First-principles data

| Formula | Symmetry | Case | Method | Remark | Bulk modulus B0 [GPa] | measured |
|---|---|---|---|---|---|---|
| CaNi4PbSi2 | No. 187 | - | SevenNet-0 (machine-learned potential) | - | 78 | - |
| Ge5C3 | P-43m | - | GGA-PBEsol | - | 137 | - |
| MgCu5O6 | No. 8 | - | MACE-MPA-0 (machine-learned potential) | - | 126 | - |
| Cd3Zn3S5Te | No. 156 | - | Stillinger-Weber (force field) | - | 82 | - |
| InGaNAs | No. 160 | - | vdW-DF | - | 55 | - |
| Sc2BiO4I | No. 123 | - | MACE-MPA-0 (machine-learned potential) | - | 84 | - |
| Cd3In2GeO8 | No. 8 | - | SevenNet-0+D3(BJ) (machine-learned potential) | - | 114 | - |
| Ta3VSe16I2 | No. 22 | - | PET-OMat-S (machine-learned potential) | - | 16 | - |
| TaW2Mo | No. 12 | C2/m-ordered, unlike-pair fraction 67% | EAM (force field) | - | 265 | - |
| YAlO3 | No. 148 | - | SevenNet-0 (machine-learned potential) | - | 165 | YAlO3 (Pnma): bulk modulus 200.4 GPa |
| Se | No. 221 | - | PBE+D3 | - | 78 | Se (phase not stated): bulk modulus 9.1 GPa (298 K, isothermal) |
| InScN2 | No. 156 | - | MACE-MPA-0 (machine-learned potential) | - | 118 | - |
| zincblende SiGe | - | - | SevenNet-l3i5 (machine-learned potential) | - | 79 | - |
| perovskite RbMnF3 | Pm-3m | - | LDA+U | - | 76 | bulk modulus 68 GPa (cubic perovskite, adiabatic) |
| Si | Ia-3 | - | EDIP (force field) | - | 122 | bulk modulus 117 GPa (Si-III (bc8), pressure derivative fixed at 5, compression) |
| Rh | Fm-3m | - | LAK | - | 224 | bulk modulus 271 GPa (fcc) |
| WC-type NbN | - | - | r²SCAN | - | 332 | NbN (hexagonal epsilon-NbN, P63/mmc): bulk modulus 373.3 GPa (ceramic, 300 K, ultrasonic interferometry) |
| La3Mo2N3O4 | No. 71 | - | PET-OMAD-S (machine-learned potential) | - | 174 | - |
| PdTe2 | Pa-3 | - | GGA-PBE | doubtful: the k-mesh, or the interpolation on it, may be too coarse | 75 | PdTe2 (trigonal CdI2 type, P-3m1): bulk modulus 102 GPa (high-pressure X-ray diffraction) |
| Al2SeS | No. 160 | - | PBE+D3(BJ) | - | 32 | - |
| YCd4SbO4 | No. 123 | at the lattice parameters of YCd4AsO4 | GGA-PBE | - | 99 | - |
| Fe2CoPd | No. 187 | - | SevenNet-0 (machine-learned potential) | - | 183 | - |
| Hf3InN4 | No. 221 | - | SevenNet-l3i5 (machine-learned potential) | - | 276 | - |
| SnGeSe2 | No. 26 | - | DFT-LDA | - | 40 | - |
| SnTe2 | No. 186 | - | PBE+D3(BJ) | - | 48 | - |
| Ge7Si3 | No. 160 | - | SevenNet-l3i5 (machine-learned potential) | - | 71 | - |
| RbPbBr3 | No. 221 | at 2 GPa | PET-OMat-S (machine-learned potential) | - | 27 | - |
| L12 ScPt3 | - | - | GGA-PBE | - | 198 | - |
| 4H-C | - | - | CHGNet 0.3.0 (machine-learned potential) | - | 341 | C (diamond, Fd-3m): bulk modulus 444.8 GPa (single crystal, 298 K, from measured c11 and c12, Brillouin scattering) |
| Eu2AgCuAs2 | No. 187 | - | MACE-MPA-0 (machine-learned potential) | - | 56 | - |
| Hf2SSe3 | P-3m1 | P-3m1 order with 25% unlike pairs | PET-OMat-S+D3(BJ) (machine-learned potential) | - | 39 | - |
| HgZn3S4 | No. 156 | - | GGA-PBE | - | 63 | - |